Simulation summary

vdW-DF3-opt1 run on trigonal Al3PSb2 (P3m1) finished: volume per atom = 26.1 A^3/atom
hybrid DFT (HSE06) run on monoclinic SnHgAg2S2Se2 (C2) finished: volume per atom = 26.5 A^3/atom
DFT (LDA) run on Y4LiZn (P4/mmm) finished: volume per atom = 24.7 A^3/atom
r2SCAN+SOC run on orthorhombic ZnFr2Te2 (Ibam) finished: volume per atom = 45.0 A^3/atom
hybrid DFT (HSE06) run on BaHfP2O8 (P-3m1) finished: volume per atom = 15.2 A^3/atom
PBE0 run on Fr2PI4Br (I4mm) finished: volume per atom = 50.0 A^3/atom
DFT (LDA) run on Cs4BeBi2 (R-3m) finished: volume per atom = 47.3 A^3/atom
DFT (r2SCAN) run on B2 TiCu (Pm-3m) finished: volume per atom = 14.3 A^3/atom; vs expt.: TiCu (P4/mmm): volume = 14.08 Å³/atom (diffraction)
DFT (r2SCAN) run on cubic InAg4La (F-43m) finished: volume per atom = 21.1 A^3/atom
DFT (r2SCAN) run on rhombohedral Zn2RhBa (R-3m) finished: volume per atom = 23.5 A^3/atom
MACE-MPA-0 (machine-learned potential) run on CaAg3Ga2 (Cmmm), -1% biaxial strain in the (001) plane finished: volume per atom = 20.0 A^3/atom
DFT-PBEsol run on tetragonal IrCrTa2 (P4/mmm), P = 4 GPa finished: volume per atom = 14.9 A^3/atom
DFT (r2SCAN) run on LaMnSbO6 (P312), -3% biaxial strain in the (10-10) plane finished: volume per atom = 12.8 A^3/atom
DFT (r2SCAN) run on monoclinic SnAu2Mg (Pm) finished: volume per atom = 20.2 A^3/atom
DFT-PBEsol run on SnGe4 (R3m), at 1.5 GPa finished: volume per atom = 24.6 A^3/atom
PET-OMAD-S (machine-learned potential) run on rhombohedral LaKSeTe (R3m) finished: volume per atom = 34.4 A^3/atom